Computed values

lithium iron sulfate fluoride (LiFe(SO4)F) (P-1) / r2SCAN+U (remark: the magnetic order is undecided) / net magnetic moment μ: 0.12 μ_B/atom
NbMn4P2 (P42/mnm) / r2SCAN meta-GGA / net magnetic moment μ: 0.00 μ_B/atom
CoAu2Te5 (P-6m2) / r2SCAN+rVV10 / net magnetic moment μ: 0.00 μ_B/atom
La2Co4Cu5Ag (C2/m) / r2SCAN meta-GGA (remark: the magnetic order is undecided) / net magnetic moment μ: 0.48 μ_B/atom
V3MnGa2N2 (P63/mmc) / r2SCAN meta-GGA / net magnetic moment μ: 0.14 μ_B/atom
Sr4O3 (P4mm) / r2SCAN meta-GGA (remark: the magnetic order is undecided) / net magnetic moment μ: 0.01 μ_B/atom
Zn2PN3 (P6_3mc) / r2SCAN meta-GGA / net magnetic moment μ: 0.00 μ_B/atom
Y2PtSe4 (P2_12_12_1) / r2SCAN+rVV10 / net magnetic moment μ: 0.00 μ_B/atom
CrSiTe3 (R-3) / r2SCAN+rVV10 / net magnetic moment μ: 0.60 μ_B/atom; vs experiment: saturation moment per atom = 0.572 μB (single crystal, 2 K, SQUID magnetometry)
LiZnP (P63/mmc) / r2SCAN meta-GGA / net magnetic moment μ: 0.00 μ_B/atom
V3CrFe2 (P-3m1) / r2SCAN meta-GGA / net magnetic moment μ: 0.22 μ_B/atom
Ca2CoFe2N3 (Fddd) / r2SCAN meta-GGA (remark: the magnetic order is undecided) / net magnetic moment μ: 0.25 μ_B/atom
BaMoS3 (P321) / r2SCAN meta-GGA / net magnetic moment μ: 0.00 μ_B/atom
Cu2RhO2F (Pnma) / r2SCAN meta-GGA / net magnetic moment μ: 0.00 μ_B/atom
PdZrO3 (P2_1) / r2SCAN meta-GGA / net magnetic moment μ: 0.00 μ_B/atom
LaCoHf2N4 (Pmma) / r2SCAN meta-GGA (remark: the magnetic order is undecided) / net magnetic moment μ: 0.05 μ_B/atom
AlZr3N5 (Amm2) / r2SCAN meta-GGA / net magnetic moment μ: 0.00 μ_B/atom
TeSeO (P21) / r2SCAN+rVV10 / net magnetic moment μ: 0.00 μ_B/atom
Cr3SnS8 (R-3m) / r2SCAN meta-GGA (remark: the magnetic order is undecided) / net magnetic moment μ: 0.52 μ_B/atom
Gd2HfO5 (Cmcm) / r2SCAN meta-GGA / net magnetic moment μ: 0.00 μ_B/atom
CaIn2Te4 (P4/nbm) / r2SCAN+rVV10 / net magnetic moment μ: 0.00 μ_B/atom
Be3Zn3P4 (Pmm2) / DFT (PBEsol) / net magnetic moment μ: 0.00 μ_B/atom
Ta3Cr2Be12C10 (P4/mmm) / r2SCAN meta-GGA / net magnetic moment μ: 0.00 μ_B/atom
Mn3Ni24Ge5 (Pm-3m) / r2SCAN meta-GGA / net magnetic moment μ: 0.63 μ_B/atom
Pd2MnGa (I4/mmm) / r2SCAN meta-GGA / net magnetic moment μ: 1.09 μ_B/atom
Pd6Te (R-3m) / r2SCAN meta-GGA / net magnetic moment μ: 0.00 μ_B/atom
Sr3SnO4 (P2_1/m) / r2SCAN meta-GGA / net magnetic moment μ: 0.00 μ_B/atom
pyrite-type cobalt diselenide / r2SCAN+rVV10 / net magnetic moment μ: 0.33 μ_B/atom
Cu5Sn2Ta2Te10 (P-4) / r2SCAN+rVV10 / net magnetic moment μ: 0.00 μ_B/atom
CuCd2O3 (P2_1/c) / r2SCAN+U (remark: the magnetic order is undecided) / net magnetic moment μ: 0.00 μ_B/atom
MnFe4Ga3 (I4/mmm) / r2SCAN meta-GGA / net magnetic moment μ: 0.00 μ_B/atom
Al3WO6 (R32) / r2SCAN meta-GGA / net magnetic moment μ: 0.00 μ_B/atom